Simulation summary

Crystal	Space group	Case	Functional	Remark	Result	lab value
strontium magnesium tungstate (Sr$_2$MgWO$_6$)	I4/m	gap: HSE06, wavelength: 589, thickness: 500	r2SCAN with independent particles and HSE06's gap, at 589 nm	-	refractive index at 589 nm, if that lies below the direct gap 2.10; birefringence at 589 nm, if that lies below the direct gap 0.007	-
NdGeH	Cmcm	-	r²SCAN	-	volume 17.3 Å³/atom	-
ZnAlSbTe	Pmm2	-	r2SCAN+rVV10	-	bulk modulus 53 GPa	-
Ta$_3$AlC$_2$ (tantalum aluminum carbide)	P6$_3$/mmc	-	rev-vdW-DF2	-	density 12.43 g/cm³; energy above competing phases -14 meV/atom; states at Fermi level 0.08 per eV per atom	density 12.2 g/cm³ (theoretical density from lattice parameters)
ScTa$_4$C$_4$ (scandium tantalum carbide)	I4/m	-	GGA-PBEsol	-	phonon-limited resistivity at 300 K 12.5 μΩ cm	-
Mg2CoAl8	P4/mmm	-	r²SCAN	-	density 2.97 g/cm³; energy above competing phases 44 meV/atom; cohesive energy 3.46 eV/atom; states at Fermi level 0.31 per eV per atom	-
beta-elemental terbium	-	(321) slab	r²SCAN	perhaps lowered by a distortion	surface energy 0.82 J/m2	-
Mn$_2$Pd$_4$InSb (manganese palladium indium antimonide)	P4/mmm	-	r²SCAN	-	volume 16.4 Å³/atom	-
EuRhIn$_2$ intermetallic	Cmcm	-	r²SCAN	-	volume 22.9 Å³/atom	-
Ca$_3$PdSi$_3$ (calcium palladium silicide)	C2/m	-	r²SCAN	-	net moment 0.00 μB/atom	-
Ba$_2$YInSe$_5$ (barium yttrium indium selenide)	Cmc2$_1$	-	r²SCAN	-	lattice thermal conductivity along a at 300 K by the Boltzmann equation in r2SCAN 2.60 W/(m K); lattice thermal conductivity along b at 300 K by the Boltzmann equation in r2SCAN 0.84 W/(m K); lattice thermal conductivity along c at 300 K by the Boltzmann equation in r2SCAN 1.13 W/(m K); free path beyond which half of the heat is carried at 300 K by the Boltzmann equation in r2SCAN 19.9 nm; mean lattice thermal conductivity with one isotope of each element at 300 K by the Boltzmann equation in r2SCAN 1.54 W/(m K); share of the heat-carrying phonons' scattering that is by four-phonon collisions at 300 K by the Boltzmann equation in r2SCAN 7.5 %	-
sodium metathioantimonite (NaSbS$_2$)	C2/m	-	r2SCAN+rVV10	-	density 3.79 g/cm³; energy above competing phases 22 meV/atom; cohesive energy 3.31 eV/atom	NaSbS2 (β, NaCl type, high-temperature modification, Fm-3m): density 3.54 g/cm³ (directly measured, not X-ray density)
Y5Al2O2	Imma	-	r2SCAN, harmonic	-	lowest optical phonon at Γ (negative if imaginary) by r2SCAN 33 cm⁻¹; highest phonon at Γ without the LO shift by r2SCAN 485 cm⁻¹; lowest phonon among the waves that double the cell (negative if imaginary) by r2SCAN 17 cm⁻¹; most imaginary phonon (negative, or 0 if there is none) by r2SCAN 0 cm⁻¹; top of the phonon spectrum by r2SCAN 485 cm⁻¹; mean phonon frequency by r2SCAN 202 cm⁻¹	-
LaPt$_8$As$_2$ (lanthanum platinum arsenide)	C2/m	-	r²SCAN	-	density 16.12 g/cm³; cohesive energy 5.57 eV/atom; states at Fermi level 0.43 per eV per atom	-
GdZnSi$_3$ (gadolinium zinc silicide)	I4mm	(213) slab	r2SCAN+rVV10	-	surface energy 0.86 J/m2	-
HfAsSe	Immm	-	r²SCAN	without scattering by electrons; metallic, and in good metals electrons carry most of the heat; the lattice part leaves out scattering by electrons, so may be too high	lattice thermal conductivity along a at 300 K by the Boltzmann equation in r2SCAN 15.40 W/(m K); lattice thermal conductivity along b at 300 K by the Boltzmann equation in r2SCAN 11.43 W/(m K); lattice thermal conductivity along c at 300 K by the Boltzmann equation in r2SCAN 8.68 W/(m K); mean lattice thermal conductivity with one isotope of each element at 300 K by the Boltzmann equation in r2SCAN 12.34 W/(m K); lattice thermal conductivity in its best direction at 300 K by the Boltzmann equation in r2SCAN 15.40 W/(m K)	-
gallium mononitride (GaN)	P6$_3$mc	temperature: 300	Boltzmann equation in PET-MAD, on a structure that the potential relaxed and DFT didn't	-	share of the lattice thermal conductivity that is tunnelling between modes at 300 K by the Boltzmann equation in a learned potential 0.07 %; share of the heat-carrying phonons' scattering that is by four-phonon collisions at 300 K by the Boltzmann equation in a learned potential 6.6 %; free path beyond which half of the heat is carried at 300 K by the Boltzmann equation in a learned potential 320.4 nm; lattice thermal conductivity along a at 300 K by the Boltzmann equation in a learned potential 213.07 W/(m K); lattice thermal conductivity along b at 300 K by the Boltzmann equation in a learned potential 213.07 W/(m K); lattice thermal conductivity along c at 300 K by the Boltzmann equation in a learned potential 213.29 W/(m K)	GaN (wurtzite, P63mc): thermal conductivity 215 W/(m K) (in the basal plane, low defect density, natural isotopes), thermal conductivity 225 W/(m K) (along c, low defect density, natural isotopes)
monoclinic double perovskite Lu$_2$NiMnO$_6$	-	-	r2SCAN+U	-	calculated least direct gap 2.34 eV	band gap 1.56 eV (UV-visible absorption)
GeAs$_4$Te$_7$	P-3m1	-	r2SCAN+D4	-	net moment 0.00 μB/atom	-
zinc tin nitride (ZnSnN$_2$)	P3m1	-	r²SCAN	-	electronic permittivity by r2SCAN 7.56	-
Hf$_8$C$_2$N$_3$	C2/m	-	r²SCAN	-	energy of formation -1.21 eV/atom	-
Mg$_2$CdZnSe$_4$ (magnesium cadmium zinc selenide)	I-4	temperature: 300	r²SCAN	-	lattice thermal conductivity along c at 300 K by the Boltzmann equation in r2SCAN 6.88 W/(m K); rise in the lattice thermal conductivity in r2SCAN at 300 K with one isotope of each element 3.68 %	-
ZrTi$_3$As$_4$ (zirconium titanium arsenide)	P3m1	-	r²SCAN	-	product of λ and the phonons' mean square energy in r2SCAN, with any correction for spin-orbit coupling 120 meV²; logarithmic mean energy of the phonons that couple 20.9 meV	-
Mg$_3$CdS$_4$ (magnesium cadmium sulfide)	P-43m	-	r2SCAN+rVV10	-	density 2.82 g/cm³; energy above competing phases 44 meV/atom; cohesive energy 3.81 eV/atom	-